Calculations on wurtzite InP (+1.5% uniaxial deformation along [1-100]) with r2SCAN (remark: without LO-TO splitting) yield a highest Γ-point phonon frequency of 330 cm⁻¹. Measurements on InP (F-43m) find a highest zone-centre phonon of 304 cm⁻¹ (at room temperature, by Raman scattering, on a single crystal).
Calculations on LiAg3TiSe2S2 (Cmm2) with PBEsol+U yield a mean high-frequency relative permittivity of 6.521 and a directionally averaged long-wavelength refractive index of 2.554.
Calculations on K2LiYI6 (Fm-3m) with HSE06 yield an E_form of -1.6 eV/atom.
With MACE-MPA-0 (machine-learned potential), we obtain for Sc3Al3N2O6 (C2/m) a G_Hill of 52.01 GPa, a Hill-averaged Young's modulus of 141.4 GPa, a Voigt-Reuss-Hill Poisson ratio ν_VRH of 0.359, a longitudinal sound velocity vl (polycrystalline) of 8.022 km/s, a transverse elastic wave velocity in the polycrystal of 3.761 km/s and a Debye temperature from elastic constants of 567.4 K.
With PBEsol, we obtain for SrLaSbS (R3m) (remark: without LO-TO splitting) a highest Γ-point phonon frequency of 185 cm⁻¹.
Calculations on InGaAs2 (Cm) ((001) plane strained biaxially by +0.75%) with HSE06 yield a computed band gap Eg of 0.6 eV. Experiment gives Ga0.5In0.5As (alloy, F-43m) a band gap of 0.72 eV (polycrystal, 300 K, direct, n = 5e16 to 2.5e18 cm-3, photoconductivity).
With HISS, we obtain for Mg2SnPbS2Se2 (Cm) a V/N of 23 Å3/atom.
With r2SCAN, we obtain for SiGe (Fmmm) a longest Si bond length in the first coordination shell of 2.426 Å.
With PBEsol, we obtain for Pd3Se2 (R32) (under 10 GPa) a V/N of 17 Å3/atom.
With bond-order (force field), we obtain for zinc-blende CdSe (F-43m) a V/N of 28 Å3/atom. Measurements on CdSe (P63mc) find a volume of 28.05 Å³/atom (diffraction).
Calculations on CdZn5S4Te2 (Cm) with r2SCAN yield a V/N of 23 Å3/atom.
With PET-OMat-S (machine-learned potential), we obtain for InSbS4 (I-4) a V/N of 31 Å3/atom.
Calculations on ScIn3AlN5 (R3m) with LDA (remark: doubtful: it includes the strain energy of another functional's geometry) yield an E_form of -0.8 eV/atom.
Calculations on WTiAl10 (P312) with HISS yield a computed band gap Eg of 0.0 eV.
Calculations on V5RhSi2 (P-4m2) with r2SCAN+SOC yield an average DOS within approximately ±0.2 eV of the Fermi level of 0.661 states/eV per atom.
With r2SCAN, we obtain for Ir3Si2 (P-3m1) an a-axis length of 3.982 Å, a unit-cell edge length c of 5.134 Å, a mass per unit volume of 14.90 g/cc and a ⟨dNN⟩ of 2.412 Å. As measured, Ir3Si2 (hexagonal, P63/mmc) has a density of 15.22 g/cm³.
Calculations on Cu3BiS4 (I-42m) with LDA yield an average DOS within approximately ±0.4 eV of the Fermi level of 0.587 states/eV per atom.
With r2SCAN, we obtain for Os2B3 (P63/mmc) an average DOS within approximately ±0.2 eV of the Fermi level of 0.145 states/eV per atom.
With LDA, we obtain for ZnGaAsS (R3m) ((0001) plane strained biaxially by +1.5%) a V/N of 21 Å3/atom.
With PBEsol, we obtain for BaP2B2O7 (R-3m) a V/N of 12 Å3/atom.
Calculations on Hf2SnN (R-3m) with mBEEF yield an average DOS within approximately ±0.2 eV of the Fermi level of 0.473 states/eV per atom and a ⟨vF⟩ of 6.119 10⁵ m/s.
With r2SCAN+D3(BJ), we obtain for Mg2Nb2IBr7 (Cm) a mass per unit volume of 4.772 g/cc, a ⟨dNN⟩ of 2.628 Å, an a-axis length of 13.02 Å, a unit-cell parameter b of 7.252 Å, a unit-cell edge length c of 9.259 Å and a lattice parameter β (conventional cell) of 132.9 deg.
With MACE-MPA-0+D3(BJ) (machine-learned potential), we obtain for YBiO2S (P3m1) a B0 of 115 GPa.
Calculations on BaAgAl (P4/nmm) with WC yield an E_form of -0.3 eV/atom.